| formula | space group | system | theory | remark | result | experiment |
|---|---|---|---|---|---|---|
| MgH2O2 | - | sheet | HSE06@PBE | - | computed band gap 5.0 eV | - |
| AlN2Y | P3m1, #156 | - | MACE-MPA-0 (machine-learned potential) | without LO-TO splitting | highest zone-center phonon 723 cm⁻¹ | - |
| AlGaO3 | R-3, #148 | pressure: 1.5 GPa | DFT-PBEsol | - | computed smallest direct gap 4.257 eV | AlGaO3 (alloy, R-3c): band gap = 6.45 eV (film, XPS energy-loss onset) |
| Li7O6Zr | R3, #146 | - | DFT-PBE | - | computed band gap 0.0 eV | - |
| LaLuO3 (lanthanum lutetium oxide) | P3m1, #156 | - | DFT-PBEsol | - | lattice constant a 3.729 Å; lattice constant c 5.855 Å; density 8.522 g/cm³; mean distance to the nearest neighbour 2.255 Å; longest distance from Lu to its first shell of neighbours 2.183 Å | - |
| ordered In0.75Ga0.25Te | - | 2D form, in-plane εxx = εyy = +4.5% | DFT-PBE | doubtful | hole mass (harmonic mean over directions) 1.101 m_e; energy relative to the unstrained cell 23.68 meV/atom | - |
| AsPTe3 | C2/m, #12 | - | r2SCAN+rVV10 | without LO-TO splitting | highest zone-center phonon 287 cm⁻¹ | - |
| CoGe2LaMn | I-4m2, #119 | - | DFT-PBE | not the ground state; doubtful | magnetic moment 0.4 μB per atom | - |
| O6Si2Zr | C222, #21 | -4.5% biaxial (100) strain at constant perpendicular cell length | rigid-ion Morse (force field) | - | energy relative to the unstrained cell 46.35 meV/atom; mean in-plane stress, positive in tension -9.068 GPa | - |
| PrN | Fm-3m | - | DFT-PBE | - | bulk modulus 118 GPa | - |
| C4GeSi4Sn | P3m1, #156 | +1.6% equibiaxial strain in (11-20) | SCAN | - | density of states within about 0.2 eV of the Fermi level 0.133 states/eV per atom | - |
| AlO6Sc3 | R3, #146 | - | MACE-MPA-0 (machine-learned potential) | - | bulk modulus 178 GPa | - |